With MS1, we obtain for cubic FrCsBaSrF₆ (space group F4̄3m, cubic) a ΔH_f of -3.4 eV per atom.
Calculations on rhombohedral AlRhF₆ (space group R3̄, rhombohedral) with RPA@r²SCAN yield a ΔH_f of -2.7 eV per atom.
With HSE06, we obtain for hexagonal Ba₂ZnCuP₂ (space group P6̄m2, hexagonal) a ΔH_f of -0.8 eV per atom.
Calculations on hexagonal zirconium silicate (space group P6₃mc, hexagonal) with r2SCAN yield a ΔH_f of -3.2 eV per atom. Measurements on ZrSiO4 (phase not stated) find a formation enthalpy of -2033.4 kJ/mol (298 K).
Calculations on monoclinic Na₂Sc₂SeTe₃ (space group C2, monoclinic) with LDA yield a ΔH_f of -1.0 eV per atom.
With r²SCAN+D4, we obtain for monoclinic Ag₄C₂SO₅ (space group Pm, monoclinic) a ΔH_f of -0.7 eV per atom.
With HSE06, we obtain for monoclinic Rb₄IrO₄ (space group C2/m, monoclinic) a ΔH_f of -1.2 eV per atom.
Calculations on tetragonal BaCoNiP₂ (space group I4̄m2, tetragonal) with LDA (remark: doubtful: it includes the strain energy of another functional's geometry) yield a ΔH_f of -0.9 eV per atom.
Calculations on HfTiO4 (space group I41/amd) with PBEsol yield a ΔH_f of -3.3 eV per atom. As measured, HfTiO4 (orthorhombic alpha-PbO2 type, disordered, Pbcn) has a formation enthalpy of -2034 kJ/mol (powder, 298 K, oxide-melt solution calorimetry with tabulated oxide enthalpies).
With LDA, we obtain for tetragonal Lu₂Zn₂AsSbO₂ (space group P4mm, tetragonal) (remark: doubtful: it includes the strain energy of another functional's geometry) a ΔH_f of -1.8 eV per atom.
Calculations on Rh2CoNi (space group C2/m) with PBEsol yield a ΔH_f of 0.1 eV per atom.
Calculations on Zr2In (space group P63/mmc) with PET-OMAD-S (machine-learned potential) yield a ΔH_f of -0.3 eV per atom.
Calculations on orthorhombic BaCoO₂ (space group Cmcm, orthorhombic) with r²SCAN+rVV10 yield a ΔH_f of -2.0 eV per atom.
With r²SCAN+D3(BJ)-ATM, we obtain for BaSrHfPtO6 (space group Cm) a ΔH_f of -2.7 eV per atom.
Calculations on monoclinic Hg₅SSeTe₃ (space group Cm, monoclinic) with SevenNet-0 (machine-learned potential) yield a ΔH_f of -0.2 eV per atom.
Calculations on BaSr5Mg2Ag4 (space group I4/mmm) with HSE06 yield a ΔH_f of -0.2 eV per atom.